orthorhombic KTiOSe (Pmm2), using the RbTiOSe cell parameters / vdW-DF2 / magnetization M 0.2 μB/atom
orthorhombic ZnPbPSb (Pmm2) / GGA-PBE / V/N 29 Å3/atom
Hf2ZrWN4 (Cmmm) / GGA-PBEsol / V/N 11 Å3/atom
trigonal Bi5AsSe3Te3 (P3m1) / LDA / V/N 29 Å3/atom
monoclinic In8Te2Se5S (Pm) / PBE+D3(BJ) / ΔE_f -0.4 eV per atom
La4Y2O9 (C2/m), +1% biaxial strain in the (001) plane / GGA-PBE / lattice constant a 14.04 Å / b lattice parameter 3.901 Å / lattice parameter c 8.928 Å / calculated density 6.141 g/cm3 / average nearest-neighbour interatomic distance 2.323 Å / shortest La–neighbor distance in the first coordination shell 2.352 Å
trigonal InGa3Sb4 (P3m1), -1.5% isotropic strain within the (0001) plane / PET-OMat-S (machine-learned potential) / V/N 31 Å3/atom
trigonal Ti3SSe5 (P3m1) / PBE+D3(BJ) / calculated density 5.252 g/cm3 / average nearest-neighbour interatomic distance 2.511 Å / lattice constant a 3.459 Å / lattice parameter c 17.41 Å / ⟨d⟩ from the Ti site to its 6 NNs 2.520 Å
hexagonal diamond Si (P6_3/mmc), uniaxial strain ε = +0.5% along [1-100] / GW (G0W0@PBE) / computed lowest direct band-gap energy E_dir 1.575 eV [experimental value: unstrained Si (diamond, Fd-3m): smallest direct gap = 3.4 eV (approximate)]
CuZn2O3 (P3m1), P3m1 order with 17% unlike pairs / GGA-PBE (remark: doubtful) / largest atomic spin magnetic moment 0.446 μ_B
hexagonal LaH2F (P6/mmm), uniaxial strain ε = +2% along [11-20] / GGA-PBE / V/N 18 Å3/atom
monoclinic Ag2CuSn (Pm), uniaxial strain ε = +1.6% along [010] / GGA-PBE / density of states within about 0.4 eV of the Fermi energy 0.260 states/eV per atom / energy difference ΔE with respect to the unstrained lattice 0.924 meV/atom / σ (uniaxial, tension positive) 0.985 GPa
monoclinic HgZn7S6Se2 (Cm) / LDA / V/N 20 Å3/atom
greenockite (CdS), 4 GPa / Stillinger-Weber (force field) / V/N 23 Å3/atom [experimental value: CdS (P63mc) at ambient pressure: volume = 25.12 Å³/atom (diffraction)]
monoclinic Ta3Nb3C2N4 (Cm) / rev-vdW-DF2 / density of states within about 0.4 eV of the Fermi energy 0.337 states/eV per atom
bcc Li / r²SCAN / density of states within about 0.2 eV of the Fermi energy 0.438 states/eV per atom / average electron speed at the Fermi level 9.319 10⁵ m/s / isotropic shear modulus μ (Hill approximation) 4.27 GPa / Young's modulus (Voigt–Reuss–Hill average) 11.56 GPa / c11 14.24 GPa / c12 12.63 GPa [experimental value: shear modulus = 4.24 GPa, Young's modulus = 11.7 GPa (bcc), C11 = 13.5 GPa (cubic, single crystal, 298 K, adiabatic), C12 = 11.44 GPa (bcc, single crystal, 298 K)]